Calculations on lacunar spinel GeV₄S₈ with HSEsol yield a volume of 17.5 Å³ per atom.
With DFT (r2SCAN), we obtain for Al₄FeTb [P2₁/m] a volume of 17.4 Å³ per atom.
With DFT (r2SCAN), we obtain for Sr₂BaO₃ [P-3m1] a volume of 18.6 Å³ per atom.
Calculations on sodium perrhenate [P2₁/c] with r²SCAN+rVV10 yield a volume of 15.0 Å³ per atom.
In experiments on CuGaS2 (I-42d), the volume is 18.75 Å³/atom (diffraction). With DFT (r2SCAN), we obtain for chalcopyrite copper gallium disulfide [I-42d] a volume of 18.6 Å³ per atom.
As measured, CrB (Cmcm) has a volume of 8.55 Å³/atom (diffraction). Calculations on tetragonal chromium monoboride [I4₁/amd] with DFT (r2SCAN) yield a volume of 8.2 Å³ per atom.
With r²SCAN+rVV10, we obtain for Cu4Te3S [Pmm2] a volume of 21.0 Å³ per atom.
Experimentally, BPO4 (I-4) has a volume of 10.38 Å³/atom (diffraction). Calculations on cristobalite-type boron phosphate with DFT (r2SCAN) yield a volume of 10.5 Å³ per atom.
Experiment gives GaCu2Sr (R-3m) a volume of 20.96 Å³/atom (diffraction). Calculations on GaCu₂Sr [R-3m] with DFT (r2SCAN) yield a volume of 20.7 Å³ per atom.
Calculations on CoMn₂ [Imma] with DFT (r2SCAN) yield a volume of 12.5 Å³ per atom.
With DFT (r2SCAN), we obtain for HgAg₂SiSe₄ [I-42m] a volume of 25.9 Å³ per atom.
With DFT (r2SCAN), we obtain for ordered ZnGeAs₀.₅P₁.₅ [C2] a volume of 20.5 Å³ per atom.
With r²SCAN+U, we obtain for UNiBa₂O₆ [Fm-3m] a volume of 14.6 Å³ per atom.
With DFT (r2SCAN), we obtain for SrRh4Si3 [P4/mmm] a volume of 16.6 Å³ per atom.
With DFT (r2SCAN), we obtain for Zr₅PS₄ [Immm] a volume of 18.2 Å³ per atom.
With DFT (r2SCAN), we obtain for Ni₂Sc₂Si₃ [Cmcm] a volume of 14.6 Å³ per atom.
Experimentally, Be2C (Fm-3m) has a volume of 6.77 Å³/atom (diffraction). With DFT (r2SCAN), we obtain for antifluorite beryllium carbide a volume of 6.7 Å³ per atom.
Calculations on Sn₆V₆Y [P6/mmm] with r²SCAN+rVV10 yield a volume of 18.2 Å³ per atom.
Measurements on WP (Pnma) find a volume of 14.39 Å³/atom (diffraction). Calculations on tungsten phosphide [I4₁md] with DFT (r2SCAN) yield a volume of 14.5 Å³ per atom.
With DFT (r2SCAN), we obtain for Ta3B2 [P4/mbm] a volume of 12.6 Å³ per atom.
Calculations on SbAsS₃ [Pnma] with r²SCAN+rVV10 yield a volume of 23.7 Å³ per atom.
Measurements on MgTe (P63mc) find a volume of 33.00 Å³/atom (diffraction). With r²SCAN+rVV10, we obtain for magnesium telluride [Fm-3m] a volume of 26.0 Å³ per atom.
Experimentally, Na3ScF6 (P21/c) has a volume of 13.20 Å³/atom (diffraction). With r²SCAN+rVV10, we obtain for monoclinic sodium hexafluoroscandate a volume of 12.6 Å³ per atom.
In the lab, GdCu3Fe4O12 (Im-3) shows a volume of 10.01 Å³/atom (100 K, diffraction). Calculations on GdCu3Fe4O12 [Im-3] with r²SCAN+U yield a volume of 10.1 Å³ per atom.